{"formula": "ordered Mg0.25Hg0.75S", "sg": "P-4m2", "xc": "LDA", "remark": "doubtful: the gap is so narrow that the bands may be crossed or inverted", "computed Eg (direct) [eV]": 0.051}
{"formula": "CsInCl3", "sg": "Fm-3m", "experiment": "CsInCl3 (charge-ordered distorted double perovskite, I4/m): optical gap 2.9 eV (300 K, optical absorbance in diamond anvil cell)", "xc": "HSE06", "computed Eg (direct) [eV]": 2.594}
{"formula": "NaYRuH6", "sg": "F-43m", "xc": "evGW0@r2SCAN", "computed Eg (direct) [eV]": 4.148}
{"formula": "Ga3BAs4", "sg": "P-4m2", "xc": "r2SCAN+D3(BJ)", "computed Eg (direct) [eV]": 0.854}
{"formula": "MgCd2ZnSe4", "sg": "R3m", "xc": "DD-r2SCANH", "computed Eg (direct) [eV]": 2.350}
{"formula": "smithsonite (ZnCO3)", "case": "at 1.5 GPa", "xc": "MVS", "computed Eg (direct) [eV]": 5.727}
{"formula": "CdAl2SeTe3", "sg": "P1", "xc": "DD-RSH-CAM", "computed Eg (direct) [eV]": 2.749}
{"formula": "Ba4SbCl5", "sg": "Immm", "case": "on the lattice of Ba4AsCl5", "xc": "DD-PBE0", "computed Eg (direct) [eV]": 2.554}
{"formula": "PbHgSe2", "sg": "P3m1", "xc": "PBEsol+D3(BJ)", "computed Eg (direct) [eV]": 0.209}
{"formula": "AuGaTe2", "sg": "P1", "case": "-1% biaxial strain in the (001) plane", "xc": "HSE06+D3(BJ)", "computed Eg (direct) [eV]": 1.385}
{"formula": "K3TaSeTe3", "sg": "R3m", "case": "+2.4% uniaxial strain along [1-100]", "xc": "DD-r2SCANH", "computed Eg (direct) [eV]": 2.754}
{"formula": "epsilon-InSe", "case": "-1.2% biaxial strain in the (0001) plane", "experiment": "unstrained InSe (P-6m2): band gap 1.31 eV (4 K, near-band-edge photoluminescence peak)", "xc": "LDA", "computed Eg (direct) [eV]": 0.392}
{"formula": "HgZn4STe4", "sg": "R3m", "case": "+1% uniaxial strain along [1-100], other dimensions held", "xc": "r2SCAN+D3(BJ)", "computed Eg (direct) [eV]": 0.240}
{"formula": "LiAg2BiCl6", "sg": "R3", "xc": "LDA", "computed Eg (direct) [eV]": 2.812}
{"formula": "1T-HfS2", "sg": "P-3m1", "case": "at 2 GPa", "xc": "GW (G₀W₀@PBE)", "computed Eg (direct) [eV]": 2.816}
{"formula": "Pb2TiSnO6", "sg": "P4mm", "xc": "HSE06", "computed Eg (direct) [eV]": 3.336}
{"formula": "Mg2Zn4Se3Te3", "sg": "P3m1", "case": "on the lattice of Cd2Zn4Se3Te3", "xc": "LDA", "computed Eg (direct) [eV]": 0.419}
{"formula": "alpha-KrF2", "case": "at 2 GPa", "xc": "HISS", "computed Eg (direct) [eV]": 6.401}
{"formula": "delafossite CuGaO2", "sg": "R-3m", "case": "at 2.5 GPa", "experiment": "CuGaO2 (Pna21) at ambient pressure: band gap 1.47 eV (powder, diffuse reflectance absorption edge)", "xc": "r2SCANh", "computed Eg (direct) [eV]": 3.377}
{"formula": "γ-Ge3N4", "sg": "Fd-3m", "xc": "LDA", "computed Eg (direct) [eV]": 2.067}
{"formula": "rock-salt ZnO", "sg": "Fm-3m", "experiment": "ZnO (wurtzite, P63mc): band gap 3.37 eV (bulk)", "xc": "DD-RSH-CAM", "computed Eg (direct) [eV]": 4.613}
{"formula": "BaSr3Mg2P4", "sg": "Cm", "xc": "LMBJ", "computed Eg (direct) [eV]": 1.952}
{"formula": "XeF2", "sg": "I4/mmm", "xc": "DSH+SOC", "computed Eg (direct) [eV]": 7.344}
{"formula": "BaSiP2O8", "sg": "C2/m", "xc": "PBEsol", "computed Eg (direct) [eV]": 5.585}